Formula & Space group & Case & experiment & Functional & Remark & Result \\
\hline
AgCu4Al5 & C2/m & - & - & r2SCAN & doubtful: it includes the strain energy of another functional's geometry & ΔEf -0.18 eV atom⁻¹ \\
Cd3SeTe2 & Imm2 & - & - & HSE03 & - & calculated VBM–CBM gap 1.09 eV \\
MgZnO2 & P-4m2 & +1% biaxial strain in the (001) plane & - & rigid-ion Morse (force field) & - & atomic volume 11.9 A^3/atom \\
AgBiV4O12 & P-1 & at 5 gigapascals & - & SevenNet-0 (machine-learned potential) & - & atomic volume 12.2 A^3/atom \\
TaWS2Te2 & Cm & ε_[010] = +2%, uniaxial & - & rev-vdW-DF2 & - & mean density of states in a window of roughly ±0.2 eV centred on EF 0.682 states/eV per atom; energy relative to the unstrained structure 3.819 meV/atom; stress along the uniaxial loading direction (positive for tension) 2.860 GPa \\
ordered Si0.125Ge0.875 & Pmm2 & [100], [010] shear strain component = +0.75% & - & HSEsol & - & calculated lowest direct band-gap energy E_dir 0.652 eV \\
Bi2Te3 & R-3m & - & volume = 33.95 Å³/atom (diffraction) & MACE-MPA-0+D3(BJ) (machine-learned potential) & - & atomic volume 33.9 A^3/atom \\
ordered GaP0.5As0.5 & P3m1 & constrained to the Al2PAs lattice & - & GFN1-xTB (tight binding) & - & G_VRH 37.30 GPa; modulus of elasticity (Hill average) 98.59 GPa; C11 146.6 GPa; C12 71.64 GPa; C13 54.53 GPa; C33 173.9 GPa \\
CoCu2Al & R3m & - & - & EAM (force field) & - & G_VRH 28.86 GPa; modulus of elasticity (Hill average) 78.00 GPa; C11 135.9 GPa; C12 65.35 GPa; C13 54.05 GPa; C33 171.4 GPa \\
TaTiCo6Al4 & Pmm2 & - & - & rev-vdW-DF2 & - & total magnetic moment per atom 0.23 μB per atom \\
CdHgSeTe & P3m1 & - & - & PBE & doubtful & G_VRH 11.76 GPa; modulus of elasticity (Hill average) 31.97 GPa; C11 53.25 GPa; C12 33.08 GPa; C13 25.63 GPa; C33 65.83 GPa \\
WReSe4 & P-6m2 & - & - & LAK & - & mean density of states in a window of roughly ±0.2 eV centred on EF 0.538 states/eV per atom \\
CdZnSn2O6 & R3 & [11-20], [0001] shear strain component = +3% & - & PBE & doubtful & reciprocal of the direction-averaged inverse hole effective mass 2.340 mₑ \\
InGa2P2Sb & Imm2 & - & - & PBEsol & - & ΔEf -0.20 eV atom⁻¹ \\
Cd2ZnSeTe2 & Imm2 & +3% biaxial strain in the (100) plane, other dimensions held & - & HSE06@PBE & - & calculated lowest direct band-gap energy E_dir 0.977 eV \\
LaCuOS & P4/nmm & +1.5% biaxial strain in the (110) plane & - & PBE & - & strain perpendicular to the (110) plane -1.155 % \\
Zr2NiP & P2_1/m & (001)-plane biaxial strain: +1.6% & Zr2NiP (P21/m): a = 5.264, b = 3.676, c = 7.293 Å (experimental cell quoted from ICSD 84826, on the paper's own axes) & PBE & - & a-axis lattice constant 5.347 Å; lattice parameter b 3.706 Å; c lattice constant 7.403 Å; calculated density 6.601 g/cc; mean nearest-neighbor separation 2.517 Å; shortest Zr nearest-neighbour distance 2.675 Å \\
GeSSe & - & sheet & - & HSE06@PBE & - & calculated VBM–CBM gap 0.71 eV \\
Mg2TiO4 & P4_122 & - & - & rigid-ion Morse (force field) & - & atomic volume 11.0 A^3/atom \\
TaPt2Se4Te2 & C2/m & - & - & PBEsol & doubtful & c lattice constant 5.801 Å \\
Mg5Cd3Se8 & P222 & on the lattice of Mg5Cd3S8 & - & PBEsol & - & mean nearest-neighbor separation 2.458 Å; avg. NN distance at the Se site (4 neighbors) 2.475 Å \\
VFeP & F-43m & - & - & AM05 & - & νH 0.281; polycrystalline P-wave velocity 7.997 km s⁻¹; transverse acoustic velocity vT in polycrystalline form 4.412 km s⁻¹; Debye temperature from elastic constants 635.7 K \\
gamma-Ge3N4 & Fd-3m & - & - & PBE+D3(BJ) & - & atomic volume 10.2 A^3/atom \\
Sc2AlInN4 & Pmm2 & - & - & PBEsol & doubtful & reciprocal of the direction-averaged inverse hole effective mass 0.576 mₑ \\
Au5As & R32 & - & - & SevenNet-l3i5 (machine-learned potential) & without LO-TO splitting & highest Γ-point phonon frequency 104 1/cm \\
Bi2Sb2STe5 & Pm & ε_[100] = +3%, uniaxial & - & PBE+D3(BJ) & - & energy relative to the unstrained structure 4.097 meV/atom; stress along the uniaxial loading direction (positive for tension) 1.402 GPa \\
Na2CuF4 & P2_1/c & - & - & PBEsol & - & shortest F nearest-neighbour distance 1.902 Å; longest center-to-vertex distance in the F coordination polyhedron 1.927 Å \\
CuGe2Zn3O6 & P4mm & - & - & PBEsol & doubtful & mean density of states in a window of roughly ±0.4 eV centred on EF 0.157 states/eV per atom \\
Cu3Se2 & P-421m & +2.25% shear strain between [001] and [110] & - & PBEsol & doubtful & τ 0.554 GPa \\
Si7C3Ge4 & R3m & (0001)-plane biaxial strain: -1% & - & PBE & - & a-axis lattice constant 3.530 Å; c lattice constant 63.22 Å; calculated density 3.820 g/cc; mean nearest-neighbor separation 2.109 Å; shortest Ge nearest-neighbour distance 2.289 Å; longest center-to-vertex distance in the Ge coordination polyhedron 2.402 Å \\
MnCo3 & Pm-3m & - & - & LAK & not the ground state; doubtful & calculated VBM–CBM gap 0.00 eV \\
AgHgSbS3 & Cc & - & - & r2SCAN & - & calculated density 6.039 g/cc; mean nearest-neighbor separation 2.441 Å; a-axis lattice constant 6.940 Å; lattice parameter b 11.64 Å; c lattice constant 7.927 Å; β angle of the conventional unit cell 115.3 deg \\